Calculated properties

trigonal Cu$_{2}$MgHfSe$_{4}$ (P-3m1) / revPBE / mean density of states in a window of roughly ±0.2 eV centred on E$_{F}$: 0.453 states/eV per atom
trigonal ordered Hg$_{0.25}$Zn$_{0.75}$S (P3m1), (10-10) in-plane biaxial strain of +1% / Stillinger-Weber (force field) / volume per atom: 21.3 A^3/atom
tetragonal Sr$_{2}$TiNbO$_{6}$ (P4/mmm) / PBE / E$_{f}$: -3.03 eV atom⁻¹
monoclinic Mg$_{2}$SO$_{4}$ (P2/c) / SevenNet-l3i5 (machine-learned potential) / volume per atom: 15.7 A^3/atom
monoclinic WMo$_{5}$ (C2/m), (100) in-plane biaxial strain of +2% / EAM (force field) / total energy per atom referenced to zero strain: 18.08 meV/atom / ⟨σ$_{∥}$⟩ (tension positive): 9.045 GPa
orthorhombic GaAl$_{5}$P$_{6}$ (Pmm2), lattice parameters set to GaAl$_{5}$As$_{6}$ values / PBEsol / calculated bandgap: 1.63 eV
rhombohedral NiFe (R-3m), uniaxial strain ε = -1% along [11-20] / PBEsol / lattice constant c: 12.22 Å / density ρ: 8.888 g/cc / mean nearest-neighbor separation: 2.444 Å / min. Fe–1NN distance: 2.444 Å / d$_{max}$ from Fe to its first coordination shell: 2.485 Å / average strain perpendicular to the loading direction: 0.314 %; vs expt.: unstrained NiFe (tetrataenite, P4/mmm): density = 8.28 g/cm³
tetragonal BaSe$_{3}$ (barium triselenide) (P-42$_{1}$m) / GW (G0W0 from PBE) / calculated bandgap: 1.89 eV; vs expt.: band gap = 1.6 eV (powder, optical absorption edge)
monoclinic HfPtSe$_{4}$ (C2/m) / r²SCAN+rVV10 (remark: doubtful: it includes the strain energy of another functional's geometry) / E$_{f}$: -0.91 eV atom⁻¹
hexagonal H$_{2}$CdO$_{2}$ / rev-vdW-DF2 / elastic constant C$_{33}$: 54.71 GPa / elastic constant C$_{44}$: 18.78 GPa / ν$_{VRH}$: 0.287
hexagonal Be (beryllium) (P6$_{3}$/mmc), pressure: 12 GPa / r²SCAN+rVV10 / volume per atom: 7.3 A^3/atom; vs expt.: Be (P63/mmc) at ambient pressure: volume = 8.11 Å³/atom (diffraction)
tetragonal Gd$_{2}$CuO$_{4}$ (gadolinium copper oxide) (I4/mmm) / PBEsol (remark: doubtful) / mean density of states in a window of roughly ±0.2 eV centred on E$_{F}$: 0.111 states/eV per atom / degree of spin polarisation around E$_{F}$: 14.44 %